DFT results

Compound, Symmetry, Method, Result, lab value
Pb5Zr3Ti2O15, Cmm2, GW (G0W0@r²SCAN), computed direct band gap 4.27 eV; Z(VBM) 0.77; renormalisation factor Z at the conduction-band minimum 0.83; computed band gap including spin-orbit coupling 3.63 eV; computed smallest direct gap including spin–orbit coupling (SOC) 4.20 eV, -
Cs2CeU2Se6, "C2/m, no. 12", HSE, computed direct band gap 0.66 eV, -
LiSnSbS4, "Imma, no. 74", HSE, computed direct band gap 1.50 eV; computed band gap including spin-orbit coupling 0.59 eV; computed smallest direct gap including spin–orbit coupling (SOC) 1.49 eV, -
C12H16NiS8, "P1, no. 1", HSE, computed direct band gap 0.34 eV; computed band gap including spin-orbit coupling 0.34 eV; computed smallest direct gap including spin–orbit coupling (SOC) 0.34 eV, -
C11H13BrO, "P21, no. 4", HSE, computed direct band gap 5.03 eV; computed band gap including spin-orbit coupling 4.88 eV, -
Rb2TlNpCl6, P21/c, r²SCAN+U, computed direct band gap 2.83 eV; computed band gap including spin-orbit coupling 2.46 eV, -
zinc-blende aluminum nitride, -, HSE, computed direct band gap 5.55 eV; computed band gap including spin-orbit coupling 4.54 eV, "band gap 5.34 eV (zincblende); AlN (F-43m): smallest direct gap 5.93 eV (film, spectroscopic ellipsometry)"
Li2AgPuCl6, R3, HSE, computed direct band gap 3.65 eV, -